DFT results

compound, space group, system, method, remark, result, experiment
cubic Au1 Pd7, Fm-3m, "Co on the Pd site (next to 2 Au and 10 Pd), dopant: Co, 14.3%", PBEsol, doubtful, DOS spin polarization near EF -43.49 %; cell spin magnetic moment 4.079 μB, -
monoclinic B1 K3 P2, C2/c, "(110)-oriented surface, thickness t = 12.3 Å", HSE06, -, calculated VBM–CBM gap 1.93 eV, -
orthorhombic As2 Nb3 P1, Imm2, -, r²SCAN, -, density of electronic states g(E) within roughly 0.4 eV on either side of the Fermi level 0.249 states/eV per atom, -
tetragonal Ga1 Ni5 Se8, I-4m2, "P on the Se site (next to 1 Ga and 3 Ni), on 1 of 16 sublattice sites", r²SCAN, -, density of electronic states g(E) within roughly 0.4 eV on either side of the Fermi level 0.588 states/eV per atom, -
rhombohedral Al1 Pd1 Sr2, R3m, "(11-20)-oriented surface, thickness t = 17.4 Å", PBEsol, -, surface energy σ 0.68 J/m^2, -
Ta7Mo, P2/m, "Nb substituting for Ta (site 2 of 4), 1 in 28", r²SCAN+SOC, -, substitutional energy 0.03 eV, -
orthorhombic Pd2 Sb1 Sr1, Pnma, "(100)-oriented surface, thickness t = 3.9 Å", HISS+SOC, doubtful: it includes the strain energy of another functional's geometry, surface energy σ 0.92 J/m^2, -
rhombohedral Au1 C6 Mn22, R3m, -, PBEsol, doubtful, density of electronic states g(E) within roughly 0.4 eV on either side of the Fermi level 1.034 states/eV per atom; DOS spin polarization near EF 4.42 %; largest on-site spin moment 2.085 μB, -
TiSi2-type RuAl2, -, -, rSCAN, -, calculated VBM–CBM gap 0.20 eV, "band gap = 0.3 eV (polycrystal, 95% dense, Arrhenius fit of resistivity above 500 K)"
D022 VPt3, I4/mmm, "Li on the Pt site (site 2 of 2), on 1 of 24 sublattice sites", PBEsol, -, density of electronic states g(E) within roughly 0.4 eV on either side of the Fermi level 0.922 states/eV per atom; DOS spin polarization near EF 11.02 %; cell spin magnetic moment 2.216 μB; largest on-site spin moment 0.324 μB, -
tetragonal Ga1 Ru5 Ti4, P4/mmm, "(110)-oriented surface, thickness t = 6.5 Å", r²SCAN, -, E_vac − EF 4.63 eV, -
monoclinic Ca1 Ga1 Li1 N2, P21/c, "Co on the Li site, dopant: Co, 12.5%", r²SCAN+rVV10, -, cell spin magnetic moment 2 μB; largest on-site spin moment 1.777 μB, -